Simulation summary

| Compound | Space group | Case | Theory | Remark | Result | experiment |
|---|---|---|---|---|---|---|
| YCu₆Sb (yttrium copper antimonide) | P4/mmm, no. 123 | - | PBEsol | - | ΔHf 0.09 eV per atom | - |
| Zr4C2SSe | P-6m2 | - | vdW-DF2 | - | average DOS within approximately ±0.2 eV of the Fermi level 0.243 states/eV per atom | - |
| Pt₄ZnGa₃Ge₄ (platinum zinc gallium germanide) | P4̄3m, no. 215 | - | r²SCAN+SOC | - | average DOS within approximately ±0.4 eV of the Fermi level 0.330 states/eV per atom | - |
| Li-Ti-Rh-Pb compound LiTiRhPb | F4̄3m, no. 216 | - | PBEsol | - | atomic volume 15.8 Å³/atom | - |
| Sc₂Se₂Te | Immm, no. 71 | - | PBEsol | - | harmonic average of the effective mass of holes over crystal directions 0.212 m_e; G_Hill 30.08 GPa; Hill Young's modulus EH 73.95 GPa; ν (Hill average) 0.229; polycrystalline longitudinal sound velocity 4.206 km s⁻¹ | - |
| Cu₂GaAlTe₂Se₂ | C2, no. 5 | - | MN12-SX | - | computed bandgap energy 1.55 eV | - |
| Ga₄AlN₂As₃ | R3m, no. 160 | - | rMGGAC | - | average DOS within approximately ±0.2 eV of the Fermi level 0.064 states/eV per atom | - |
| SbAl₂B₂As₅ | R3m, no. 160 | - | PBEsol | - | average DOS within approximately ±0.2 eV of the Fermi level 0.408 states/eV per atom | - |
| Zr2PdSi2 | Immm | - | MACE-MPA-0 (machine-learned potential) | - | minimum optical phonon frequency ω_min at the Γ point (imaginary modes negative) 109.7 1/cm | - |
| perovskite KTaO₃ | - | uniaxial [111] strain of +1% | PET-OMAD-S (machine-learned potential) | - | strain energy per atom 0.926 meV atom⁻¹; uniaxial tensile stress (negative in compression) 2.359 GPa | - |
| Ba₄SbI₂Cl₃ | Cm, no. 8 | - | HSE06 | - | computed bandgap energy 1.98 eV | - |
| SbSBr | P3m1 | - | rev-vdW-DF2 | - | minimum optical phonon frequency ω_min at the Γ point (imaginary modes negative) 77.57 1/cm; Tr(κL)/3 at 300 K 2.030 W/m-K; lattice thermal conductivity perpendicular to the c axis at 300 K 2.640 W/m-K; c-axis component of the lattice thermal conductivity tensor at 300 K 0.810 W/m-K; Tr(κL)/3 at 300 K with zero isotopic mass variance 2.036 W/m-K | - |
| HfSnTe₄ (hafnium tin telluride) | P3m1, no. 156 | - | HSE06+D3(BJ) | - | average DOS within approximately ±0.2 eV of the Fermi level 0.178 states/eV per atom; G_Hill 18.85 GPa; Hill Young's modulus EH 47.80 GPa; elastic modulus C11 81.72 GPa; elastic modulus C12 27.03 GPa; elastic modulus C13 16.27 GPa | - |
| ZrNbAlC (zirconium niobium aluminum carbide) | P6₃mc, no. 186 | - | SevenNet-0 (machine-learned potential) | without LO-TO splitting | highest optical phonon frequency at Γ 532 1/cm | - |
| Ti-Ru compound Ti₂Ru | P3̄m1, no. 164 | - | PBEsol | - | atomic volume 14.7 Å³/atom | - |
| A15 V₃Ge | Pm3̄n, no. 223 | - | SCAN+rVV10 | - | atomic volume 13.1 Å³/atom | volume 13.48 Å³/atom (diffraction) |